Calculations on Y2PdMn3Al4 (space group P-4m2) with PBEsol yield a density of electronic states g(E) within roughly 0.2 eV on either side of the Fermi level of 0.913 states/eV per atom, a spin polarization near E_F of -35.01 %, a Hill-averaged shear modulus G_H of 31.01 GPa, an E_Hill of 83.00 GPa, a second-order elastic constant C11 of 98.18 GPa and a second-order elastic constant C12 of 72.08 GPa.
With HSE12s, we obtain for Hf3Sn (space group Cmcm) a theoretical E_g of 0.00 eV.
With r2SCAN, we obtain for Sc5Ta4S (space group I4/mmm) a second-order elastic constant C44 of 54.12 GPa, a ν_H of 0.261, a v_L (polycrystal) of 4.582 km s⁻¹, a polycrystalline shear wave velocity of 2.606 km s⁻¹ and a θ_D from elastic constants of 312.7 K.
Calculations on ordered YHf0.5Zr0.5Zn6 (space group P-6m2) with LDA yield a density of electronic states g(E) within roughly 0.4 eV on either side of the Fermi level of 0.447 states/eV per atom.
Calculations on Ba2PbBi2 (space group Cmc21) with GLLB-SC yield a theoretical E_g^dir of 0.690 eV.
Calculations on zinc nitride (space group R-3c) with PET-OMat-S (machine-learned potential) yield a second-order elastic constant C44 of 26.26 GPa, a ν_H of 0.376, a v_L (polycrystal) of 5.360 km s⁻¹, a polycrystalline shear wave velocity of 2.391 km s⁻¹ and a θ_D from elastic constants of 353.5 K.
With r2SCAN, we obtain for ordered Hf0.5Zr0.5CuGa (space group P-6m2) (+1% uniaxial strain along [0001], other dimensions held) an average nearest-neighbor distance of 2.571 angstrom, a shortest Cu nearest-neighbour distance of 2.419 angstrom and a distance from copper to the furthest atom in its first coordination sphere of 2.424 angstrom.
With r2SCAN, we obtain for NbIrSi (space group Imma) (on the lattice of NbNiSi) an average nearest-neighbor distance of 2.513 angstrom and a mean Ir-site bond distance (CN = 6) of 2.387 angstrom.
Calculations on Li3MgO (space group Pm-3m) with r2SCAN yield a volume per atom of 13.8 A^3/atom.
With PBEsol, we obtain for BaHOI (space group P6_3mc) a second-order elastic constant C13 of 13.90 GPa, a second-order elastic constant C33 of 59.08 GPa, a second-order elastic constant C44 of 2.76 GPa, a ν_H of 0.375, a v_L (polycrystal) of 2.908 km s⁻¹ and a polycrystalline shear wave velocity of 1.299 km s⁻¹.
With BLYP, we obtain for Ru7Co (space group Fm-3m) a density of electronic states g(E) within roughly 0.2 eV on either side of the Fermi level of 1.083 states/eV per atom.
Calculations on FePdB2 (space group Imma) (spins alternating (110) planes) with PBEsol yield a volume per atom of 8.9 A^3/atom.
Calculations on Au2CuGa (space group Fm-3m) with PET-MAD-S 1.6 (machine-learned potential) yield a formation energy of -0.09 eV per atom.
With PBEsol, we obtain for copper aluminum diselenide (space group Pmn2_1) a θ_D from elastic constants of 279.6 K.
With r2SCAN, we obtain for Y3ZnGa2 (space group I4/mmm) (I4/mmm order with 56% unlike pairs) a formation energy of -0.60 eV per atom.
With SevenNet-l3i5 (machine-learned potential), we obtain for Mg3PbH2 (space group Cmcm) (remark: doubtful: it relaxed to a cell whose proportions differ from the given one's by over 8%) a volume per atom of 16.7 A^3/atom.
In the lab, unstrained FePt3 (Pm-3m) shows an ordered moment of 3.3 μB (for Fe). Calculations on FePt3 (space group I4/mmm) (+1.5% biaxial strain in the (001) plane) with r²SCAN+rVV10 yield a density of electronic states g(E) within roughly 0.2 eV on either side of the Fermi level of 0.826 states/eV per atom, a ⟨v_F⟩ of 3.246 10⁵ m/s, a spin polarization near E_F of -17.86 %, a highest spin magnetic moment among all atomic sites of 3.483 μ_B, a m_L (most magnetic element) of 0.089 μ_B and a total energy per atom referenced to zero strain of 5.824 meV/atom.
Calculations on C8H6I2N2 (space group Pca2_1) with PET-MAD-S 1.6+D3(BJ) (machine-learned potential) yield a compression modulus of 9 GPa.
Calculations on ZnLuAlS4 (space group I-4) with LDA yield a CBM effective mass of 0.71 m0.
With r2SCAN, we obtain for Al4NP2Sb (space group P3m1) a density of electronic states g(E) within roughly 0.2 eV on either side of the Fermi level of 0.080 states/eV per atom.
With OFR2, we obtain for Zr2PtPdGa2 (space group P-6m2) a density of electronic states g(E) within roughly 0.2 eV on either side of the Fermi level of 0.525 states/eV per atom.
Calculations on Fe2Co7Pt3 (space group Cm) with HSE12s yield a magnetic moment of 1.83 μ_B/atom.
Experiment gives LaAuGe (P63mc) a volume of 23.45 Å³/atom (diffraction). Calculations on LaAuGe (space group P63/mmc) with r2SCAN yield a volume per atom of 24.0 A^3/atom.
Calculations on Zr3S2Te4 (space group P3m1) with HSE06+D3(BJ) yield a density of electronic states g(E) within roughly 0.2 eV on either side of the Fermi level of 0.093 states/eV per atom.